First-principles data

gamma-stannous fluoride, (001) slab, 6.1 Å film by DFT-HSE06 -> EA 2.5 eV
Sn2Zn2GeO8 (C2/m, monoclinic) by DFT-PBEsol -> CBM effective mass 0.28 m_e
ZnSnO3 (C2/m), (001) surface, 23.0 Å film by DFT-PBE -> mean nearest-neighbour distance 1.998 Å, height difference between the highest and lowest nuclei in the film 22.15 Å, shortest nearest-neighbor distance 1.896 Å
lithium metathiogermanate (Li2GeS3) (Cc, monoclinic) by DFT-PBEsol (remark: doubtful: it includes the strain energy of another functional's geometry) -> heat of formation -0.9 eV atom⁻¹
zirconium diselenide (ZrSe2) (P63/mmc, hexagonal), freestanding sheet, 2 layers by DFT (LDA) -> EA 5.9 eV [measured: ZrSe2 (P-3m1): electron affinity 5.02 eV ((001) face, photoemission threshold minus known band gap)]
indium monosulfide (InS) (P63/mmc, hexagonal), freestanding sheet, 3 layers by r2SCAN+D3(BJ) -> ionisation energy 6.2 eV
epsilon-indium sulfide, (0001) slab, 5.8 Å film by DFT (LDA) -> ionisation energy 6.1 eV
1T'-molybdenum ditelluride, freestanding sheet, 1 layer by DFT (LDA) -> E_vac − EF 4.7 eV [measured: MoTe2 (1T' (monoclinic), P21/m): work function 4.5 eV (film, UPS)]
WMoS3Te (P3m1), neutral Te vacancy, 24-atom cell by rev-vdW-DF2 -> calculated highest occupied to lowest unoccupied eigenvalue gap 0.125 eV
Zr2HfScN (Cmc21, orthorhombic) by DFT-PBEsol -> crystallographic density Dx 7.573 g/cm3, mean nearest-neighbour distance 2.356 Å, unit-cell parameter a 3.195 Å, lattice parameter b 12.11 Å, lattice parameter c 9.522 Å, average distance from Zr to its 2 nearest neighbors 2.296 Å
ordered Ga0.2Al0.8P (R3m, rhombohedral), (11-20) slab, 5.8 Å film by PET-OMAD-S (machine-learned potential) -> specific surface energy 1.0 J/m^2
copper (Cu) by EAM (force field) -> average volume per atom 12 Å^3/atom [measured: volume 11.79 Å³/atom (293 K, diffraction)]
beta-HgS (F-43m), (110) surface, 12.5 Å film by DFT-PBE -> ionisation energy 5.5 eV [measured: HgS (phase not stated): ionisation energy 5.9 eV (photoelectric threshold)]
Al2GaAs3 (Immm, orthorhombic), (001) slab, 16.8 Å film by DFT-PBEsol -> mean density of states in a window of roughly ±0.2 eV centred on EF 0.495 states/eV per atom
iron ditelluride (FeTe2), slab model of the (010) surface, about 9 Å thick, with Se for the outermost Te by DFT-PBEsol -> mean density of states in a window of roughly ±0.2 eV centred on EF 0.778 states/eV per atom, spin polarisation in the vicinity of the Fermi level -28.80 %, largest on-site spin moment 1.238 μB
anticotunnite sodium sulfide, (001) slab, 4.2 Å film by HSE06@PBE -> ionisation energy 3.8 eV
thortveitite-type indium germanate (C2/m, monoclinic), (110) slab, 5.3 Å film by HSE06@PBE -> calculated band-gap energy 3.2 eV [measured: bulk In2Ge2O7 (C2/m): band gap 4.43 eV]
Al7P3Sb3As (P1, triclinic) by DFT-PBE -> crystallographic density Dx 3.454 g/cm3, mean nearest-neighbour distance 2.464 Å, unit-cell parameter a 5.844 Å, lattice parameter b 7.130 Å, lattice parameter c 9.231 Å, average distance from As to its 4 nearest neighbors 2.495 Å
ordered W0.5Mo0.5O3 (Pmn21, orthorhombic), freestanding sheet, 2 layers by rev-vdW-DF2 -> mean nearest-neighbour distance 1.788 Å, distance between the outermost atomic planes 13.61 Å, avg. interlayer spacing 7.224 Å
GeSiO4 (P21/c), (010) surface, 8.6 Å film by PBE+D3(BJ) -> ionisation energy 8.5 eV
VTl3Se4 (I-43m, cubic), arsenic on the selenium site, 12.5% As by DFT-PBEsol -> unit-cell parameter a 7.609 Å, mean dopant–nearest-neighbour distance 2.370 Å, relative variation of the volume per atom -2.867 %
AgTi2 (I4/mmm, tetragonal), (001) slab, 17.8 Å film by DFT (LDA) -> specific surface energy 3.0 J/m^2
chalcopyrite copper aluminum diselenide (I-42d, tetragonal), (110) slab, 3.9 Å film by DFT-PBE -> EA 3.0 eV
CrTiI6 (R3, rhombohedral) by PBE+D3(BJ) -> average volume per atom 33 Å^3/atom
C14 Laves phase Au2K, (10-10) slab, 10.0 Å film by PW91 (remark: doubtful) -> E_vac − EF 2.6 eV
TiNiSi4 (R-3m), (11-20) surface, 7.3 Å film by DFT-r2SCAN -> E_vac − EF 4.6 eV
PtTi2Ba4O10 (Cmce, orthorhombic), neutral oxygen vacancy (next to 2 Ti), 34-atom cell by DFT-PBEsol (remark: doubtful: the moment doesn't fit the electron count, so bands are partly filled on this k-mesh) -> total spin moment per cell 1.806 μB, largest on-site spin moment 0.241 μB
MgEu (Pm-3m) by DFT-PBE (remark: doubtful) -> mean density of states in a window of roughly ±0.2 eV centred on EF 1.630 states/eV per atom, spin polarisation in the vicinity of the Fermi level 56.67 %
ReMoS2Te2 (Imm2, orthorhombic), (110) slab, 5.0 Å film by DFT-r2SCAN (remark: doubtful: it includes the strain energy of another functional's geometry) -> specific surface energy 0.5 J/m^2
SnSSe (P2/m, monoclinic), phosphorus on the selenium site, 1 in 8 by DFT-HSE06 -> calculated highest occupied to lowest unoccupied eigenvalue gap 0.684 eV, total spin moment per cell 1 μB, largest on-site spin moment 0.296 μB
VTa4C5 (Immm, orthorhombic), (010) slab, 8.8 Å film by DFT-PBEsol -> E_vac − EF 3.7 eV
AuPd (R-3m, rhombohedral), neutral palladium antisite on the gold site, 32-atom cell by DFT-PBE (remark: doubtful) -> mean density of states in a window of roughly ±0.4 eV centred on EF 0.733 states/eV per atom